Calculated properties

CuAs$_{2}$O$_{4}$ (P4$_{2}$/mbc, tetragonal) by PBE0 -> cell volume per atom 15.6 Å³/atom [expt.: volume = 14.65 Å³/atom (diffraction)]